First-principles data

[r2SCAN meta-GGA] CsSbTeO₆ [Imma]: shear modulus = 90 GPa, E = 220 GPa
[r2SCAN meta-GGA] CoGa₃ [P4₂/mnm]: V/N = 15 Å3/atom [expt.: volume = 15.64 Å³/atom (diffraction)]
[r2SCAN meta-GGA] Ni₂Ga₂Al [P3̄m1]: bulk modulus B = 145 GPa
[r2SCAN meta-GGA] B2 NiBe: net transport spin polarization along the majority-spin direction = 0.00 %, ħω_p (minimum over directions) = 6.54 eV, largest plasma energy ħω_p along any direction = 6.54 eV, ρλ product = 7.6 10⁻¹⁶ Ω m², ρ × λ (best axis) = 7.6 10⁻¹⁶ Ω m², resistivity–mean free path product along the least favorable axis = 7.6 10⁻¹⁶ Ω m²
[r2SCAN meta-GGA] GaAl₃As₄(112̄3) surface [R3m]: E_surf = 1.0 J m⁻²
[r2SCAN meta-GGA] Nb₂CoB₂ [P4/mbm]: magnetic moment = 0.4 μB per atom
[r2SCAN meta-GGA] PbGa₂Al₂O₇ [C2/c], temperature: 300: lattice thermal conductivity along the most conductive direction at 300 K (BTE, r2SCAN) = 6.02 W m-1 K-1, average lattice thermal conductivity κL at 300 K without isotope scattering (Boltzmann transport equation, r2SCAN) = 3.94 W m-1 K-1, four-phonon scattering fraction for heat-carrying modes at 300 K from the Boltzmann transport equation with r2SCAN = 11.0 %, cutoff MFP giving half of the total lattice thermal conductivity at 300 K by the BTE with the r2SCAN meta-GGA = 25.6 nm, phononic thermal conductivity κph parallel to the crystallographic a axis at 300 K from the BTE at the r2SCAN level = 3.00 W m-1 K-1, phonon thermal conductivity along b at 300 K from r²SCAN Boltzmann transport calculations = 2.83 W m-1 K-1
[r2SCAN meta-GGA] WMo₂Tc [Fm3̄m]: density = 12.77 g/cm³, ΔE vs. competing phases = 67 meV per atom, atomization energy per atom = 6.31 eV/atom, density of states at the Fermi energy = 0.98 per eV per atom
[r2SCAN meta-GGA] Ca3Sc4O8 [R-3m], (10-11) surface: E_surf = 1.0 J m⁻²
[r2SCAN meta-GGA] TiGe3O8 [Cmmm]: formation energy = -2.2 eV/atom
[Boltzmann equation in the hybrid HSE06, with B's mass set to 27] calcite-type AlBO3 [R-3c], temperature: 300, grain: 20, mass of: B, mass: 27.0: off-diagonal share of the phonon thermal conductivity at 300 K in an HSE06 BTE calculation with the mass of one atomic species changed = 1.29 %, 4ph share of the total scattering rate of heat-carrying phonons at 300 K (HSE06 phonon BTE, mass substitution on one element) = 2.4 %, Λ50% of κL accumulation (300 K, BTE, HSE06, one element's mass changed) = 33.2 nm, a-axis phonon thermal conductivity κph at T = 300 K from HSE06 Boltzmann transport with one element's mass artificially changed = 37.44 W m-1 K-1, κph,b (300 K, HSE06 BTE, modified mass for one atomic species) = 37.44 W m-1 K-1, κ_lat,c (300 K, BTE, HSE06, mass substitution on one element) = 34.52 W m-1 K-1
[HSE06 hybrid DFT] Cu₂HfTe₃ [C2/m]: theoretical minimum direct energy gap = 0.38 eV, theoretical band gap with SOC = 0.15 eV, density = 7.33 g/cm³, ΔE vs. competing phases = 75 meV per atom
[r2SCAN meta-GGA] ScAlTeO₆(112̄1) surface [P321] (remark: may be polar): E_surf = 1.4 J m⁻²
[r2SCAN meta-GGA] sillimanite (Al₂SiO₅): phononic thermal conductivity κph parallel to the crystallographic a axis at 300 K from the BTE at the r2SCAN level = 14.29 W m-1 K-1, phonon thermal conductivity along b at 300 K from r²SCAN Boltzmann transport calculations = 29.77 W m-1 K-1, r2SCAN BTE lattice thermal conductivity along c at 300 K = 13.64 W m-1 K-1, cutoff MFP giving half of the total lattice thermal conductivity at 300 K by the BTE with the r2SCAN meta-GGA = 57.7 nm, average lattice thermal conductivity κL at 300 K without isotope scattering (Boltzmann transport equation, r2SCAN) = 19.43 W m-1 K-1, four-phonon scattering fraction for heat-carrying modes at 300 K from the Boltzmann transport equation with r2SCAN = 7.7 % [expt.: thermal conductivity = 9.09 W/(m K) (sillimanite, polycrystal, 298 K)]
[r²SCAN's bands fitted to HSE06's (with spin-orbit coupling)] AgP₃Se₆ [C2]: HSE06+SOC band gap of the bands used (negative for band overlap) = 1.38 eV
[HSE06 with spin-orbit coupling where it matters, at 300 K] r-BN: HSE06 density-of-states hole mass mdh = 5.85 m0
[PBEsol with the coupling to phonons] Cu₃H₂ [R3̄c]: Sommerfeld constant γ = 3.53 mJ/(mol K²)
[r2SCAN meta-GGA] Ti₂NbC₂(101̄) surface [C2/c]: E_surf = 2.0 J m⁻²
[DFT (PBEsol)] Ba₄ScSnSb₂O₁₂ [R3̄m]: shear modulus = 89 GPa, E = 221 GPa
[r2SCAN meta-GGA] CdZnSb3As [P41], temperature: 300: r2SCAN BTE lattice thermal conductivity along c at 300 K = 3.24 W m-1 K-1
[r2SCAN meta-GGA] Zr₈C₂N₃ [C2/m]: density = 6.64 g/cm³, ΔE vs. competing phases = 97 meV per atom, atomization energy per atom = 6.99 eV/atom, density of states at the Fermi energy = 0.48 per eV per atom
[Boltzmann equation in PET-OMat, on a structure that the potential relaxed and DFT didn't, with Ni's mass set to 24.3] NiPtTeO₆ [P312], temperature: 300, mass of: Ni, mass: 24.3: relative coherence contribution to the lattice thermal conductivity at 300 K (BTE, machine-learned potential, mass of one element modified) = 1.64 %, Γ_4ph/Γ_total of heat-carrying modes (300 K, MLIP-based BTE, modified mass for one element) = 4.4 %, phonon mean free path at 50% cumulative lattice thermal conductivity at 300 K (BTE, machine-learning potential, one element's mass changed) = 40.3 nm, a-axis lattice thermal conductivity at 300 K (BTE, machine-learned potential, atomic mass of one element modified) = 16.86 W m-1 K-1, BTE-calculated LTC along the b axis at 300 K using a machine-learned force field with one element assigned a different mass = 16.86 W m-1 K-1, c-axis κL at 300 K (MLIP, phonon BTE, one element's mass modified) = 6.09 W m-1 K-1
[r2SCAN meta-GGA] TiO₂(010) surface [Pbcn]: E_surf = 1.1 J m⁻² [expt.: TiO2 (rutile, P42/mnm): mean surface energy = 2.2 J/m² (anhydrous surface)]
[vdW-DF3-opt2] Sn₃Sb₂Te₂ [R3̄m]: density = 6.73 g/cm³, density of states at the Fermi energy = 0.476 per eV per atom
[HSE06+D3] PdS₂ [P3̄m1]: density = 5.83 g/cm³, ΔE vs. competing phases = 186 meV per atom [expt.: PdS2 (Pbca): density = 4.75 g/cm³]
[r2SCAN meta-GGA] Li9Al10O19 [R3], element: O: average O 1s screening shift = 2.59 eV
[Boltzmann equation in the hybrid HSE06] GaCrVO4F [C2/m], temperature: 300: HSE06 average phonon linewidth-to-frequency ratio at 300 K = 0.7 %, wave-like tunneling fraction of κL at 300 K from the Boltzmann transport equation with HSE06 = 1.17 %
[r²SCAN+rVV10] B-Nb₂O₅: magnetic moment = 0.0 μB per atom
[r²SCAN+rVV10] tetragonal BiOI [P4/nmm], temperature: 300: r2SCAN BTE lattice thermal conductivity along c at 300 K = 0.57 W m-1 K-1
[r2SCAN meta-GGA] SrCuO3 [Pm-3m]: photon-energy span of the optically clear window above the lowest-lying plasmon mode = 3.57 eV, width of the energy window where the principal components of Re ε differ in sign = 0.00 eV, C* = 1, CIELAB L* = 83, CIELAB a* = 0.00, CIELAB b* = 1
[r2SCAN meta-GGA] Fe₃Ni(404̄1) surface [R3̄m]: E_surf = 2.6 J m⁻²
[r²SCAN+U] Lu₂Cu₆ScIn₃O₁₂ [P3̄1m]: formation energy = -2.0 eV/atom